Computed values

AlGeSiO6 in P2; MACE-MPA-0 (machine-learned potential); volume: 16.1 Å³/atom
Mg3ZnO4 in C2/m, under biaxial strain of +1.5% in the (001) plane, other dimensions fixed; GGA-PBE (remark: without LO-TO splitting); highest zone-center phonon frequency: 520 cm-1
ScGdCuO4 in Cmcm; GGA-PBEsol; volume: 11.6 Å³/atom
Pd2GeSi in Pmc21; WC; density of states within about 0.2 eV of the Fermi level: 0.297 states/eV per atom
Al5P3As2 in R3m; GGA-PBE (remark: doubtful: it includes the strain energy of another functional's geometry); formation energy: -0.56 eV/atom
Ni2Zn2SbAs in P4mm, -1% uniaxial strain along [001]; GGA-PBE; density of states within about 0.2 eV of the Fermi level: 0.402 states/eV per atom
3C-SiC; PBE0; computed smallest direct gap: 6.680 eV; vs lab value: smallest direct gap 6.0 eV (cubic, 300 K)
MoSnSe4, freestanding sheet; GGA-PBE; density of states within about 0.2 eV of the Fermi level: 0.589 states/eV per atom
InGaO3 in R32, (10-10) plane strained biaxially by -0.75%; GGA-PBE; volume: 11.5 Å³/atom; vs lab value: unstrained InGaO3 (P63/mmc): volume 11.42 Å³/atom (diffraction)
Sc5Ni15B in P4/mmm; GGA-PBE; net magnetic moment: 0.04 μB/atom
MgCuO2 in P4mm, at 16 GPa; DFT-LDA; density of states within about 0.4 eV of the Fermi level: 0.263 states/eV per atom
Ti2SnO6 in C2, (001) plane strained biaxially by +1%; r²SCAN; computed band gap: 4.17 eV
cubic CsPbBr3, uniaxial [111] strain of +0.8%; MACE-MPA-0 (machine-learned potential); energy relative to the unstrained cell: 0.103 meV/atom; uniaxial stress, positive in tension: 0.095 GPa
In2GaAlO6 in P-6m2, (0001) plane strained biaxially by -1%; MACE-MPA-0 (machine-learned potential); volume: 11.5 Å³/atom
ZnTe in F-43m; DFT-LDA; computed band gap: 1.38 eV; vs lab value: band gap 2.3 eV (bulk)
TiWTe8 in P422, (001) plane strained biaxially by -1.2%; r2SCANh; computed band gap: 0.00 eV
Zn3InScO6 in R3m; SevenNet-0 (machine-learned potential); formation energy: -1.94 eV/atom
MgCdS2 in P3m1, uniaxial [11-20] strain of +3%; PBE+D4; volume: 23.9 Å³/atom
BC8 C, (110) plane strained biaxially by +2.4%; SCC-DFTB (tight binding); volume: 5.8 Å³/atom; vs lab value: unstrained C (Fd-3m): volume 5.67 Å³/atom (313 K, diffraction)
Hf3V2CN4 in R-3m; r2SCAN+rVV10 (remark: doubtful: it includes the strain energy of another functional's geometry); formation energy: -1.56 eV/atom
Pb3SnTi2O9 in Cm, -1% uniaxial strain along [010]; DFT-LDA (remark: doubtful: the cell may not be fully relaxed); volume: 12.4 Å³/atom
CoCu2 in I4/mmm, (110) plane strained biaxially by -1%; GGA-PBEsol; volume: 11.0 Å³/atom
cuprite Cu2O, pressurized to 4 GPa; GGA-PBE; computed band gap: 0.61 eV; vs lab value: Cu2O (Pn-3m) at ambient pressure: band gap 2.17 eV (yellow exciton series)
AgSbOTe in P3m1; GGA-PBEsol; density: 7.342 g/cm³; mean distance to the nearest neighbour: 2.432 Å; lattice constant a: 3.525 Å; lattice constant c: 23.53 Å; mean distance from the Te site to its first shell of neighbours: 2.867 Å
MnSe in F-43m, spin-polarized, FM; r²SCAN; volume: 25.9 Å³/atom; vs lab value: MnSe (F-43m): volume 24.64 Å³/atom (diffraction)
Pb4S3Se in Cmmm, (001) plane strained biaxially by -1.5%; DFT-LDA; volume: 24.7 Å³/atom
HfSSe in P3m1, pressurized to 2 GPa; optB88-vdW; computed band gap: 0.42 eV
Al4Se3S, freestanding sheet; r²SCAN; electron affinity: 3.81 eV
Ti6GaAl5 in C2/m; DFT-LDA (remark: doubtful: it includes the strain energy of another functional's geometry); formation energy: -0.46 eV/atom
GeSi2N4 in Cc; DFT-LDA (remark: doubtful: it includes the strain energy of another functional's geometry); formation energy: -0.97 eV/atom
WMoSeTe3 in P3m1; GGA-PBE; computed band gap: 0.58 eV
ZrSn4S8Se2 in P3m1, (0001) plane strained biaxially by +0.5%; r2SCAN+rVV10; hole mass (harmonic mean over directions): 0.654 m_e